DFT-PBE run on Sc4GaN5 (No. 139) finished: formation energy = -1.5 eV/atom
DFT-PBEsol run on GaAlP2 (No. 8) finished: formation energy = -0.5 eV/atom
DFT-PBEsol run on cubic Laves phase HfMo2 finished: formation energy = -0.2 eV/atom [experimental value: formation enthalpy -19.2 kJ/mol (powder, high-temperature direct synthesis calorimetry)]
PET-OMat-S (machine-learned potential) run on MnFe2CoNi8 (No. 123) finished: formation energy = -0.1 eV/atom